First-principles data

orthorhombic Pb₃CdSSe₃ (Imm2), ultrathin sheet, 2 ML by rVV10 → energy of cleavage 0.5 J/m2
LaPdSn (P-62m), (10-10) surface, 6.6 Å film by DFT (PBEsol) → surface energy σ 1.2 J/m2
Ti3Zn3N (Fd-3m), Cd substituting for Zn (12-fold site), 1 in 12 by r2SCAN meta-GGA → average DOS within approximately ±0.4 eV of the Fermi level 0.681 states/eV per atom
La2CrO6 (C2/c), (001) surface, 16.0 Å film by DFT (PBEsol) → calculated min. direct gap 1.823 eV [expt.: bulk La2CrO6 (C2/c): band gap 2.39 eV (powder, diffuse reflectance absorption edge)]